* Ba16Cu15InO24 [Cm]: r2SCANh volume 21.3 Å³/atom
* TaPd₁₂Sn₃ [P4/mmm]: DFT-r2SCAN volume 15.8 Å³/atom
* Hf₃B₂ [P4/mbm]: DFT-r2SCAN volume 14.6 Å³/atom
* BaAl2Sb2O7 [R32]: DFT-r2SCAN volume 17.2 Å³/atom
* HfMoSi [P-62m]: DFT-r2SCAN volume 16.4 Å³/atom
* alpha-BaZr(PO4)2 [C2/m]: r2SCAN+rVV10 volume 14.7 Å³/atom
* La₁₂Bi₃AsO₂₈ [C2/m]: r2SCANh volume 15.5 Å³/atom
* TlPb₂Se₃ [Immm]: r2SCAN+rVV10 volume 28.3 Å³/atom
* Ba₈Sr₈HfTi₁₅O₄₈ [Imm2]: r2SCANh volume 12.5 Å³/atom
* ZnCoAl₄O₈ [F-43m]: r2SCAN+U volume 9.5 Å³/atom
* ScNbP [Pnma]: DFT-r2SCAN volume 17.1 Å³/atom
* Ag2SiS3 [P21/c]: r2SCAN+rVV10 volume 20.9 Å³/atom
* Ho₆TlGa₂ [Immm]: DFT-r2SCAN volume 26.8 Å³/atom
* PrLuO₃ [Pnma]: DFT-r2SCAN volume 14.4 Å³/atom
* SrTbF5 [C2/c]: DFT-r2SCAN volume 13.7 Å³/atom
* Y₃NTe₃ [P2₁/c]: DFT-r2SCAN volume 28.6 Å³/atom
* TlGeS₂ [Pnma]: DFT-r2SCAN volume 26.7 Å³/atom [experimental value: volume = 25.56 Å³/atom (diffraction)]
* ThPt₂Al [P6₃/mmc], non-spin-polarized: DFT-r2SCAN volume 20.1 Å³/atom
* Cd₁₅Be₈PdO₂₄ [P1]: DFT-r2SCAN volume 12.0 Å³/atom
* CuHg₂BSe₄ [I-42m]: r2SCAN+rVV10 volume 22.4 Å³/atom
* Cd₂SeS [P3m1]: DFT-HSE06 volume 27.2 Å³/atom
* NdPdSb [P6₃/mmc]: DFT-r2SCAN volume 24.4 Å³/atom
* Ti₈In₄CN₃ [P-3m1]: DFT-r2SCAN volume 14.5 Å³/atom
* half-Heusler ScPdSb [F-43m]: DFT-r2SCAN volume 21.3 Å³/atom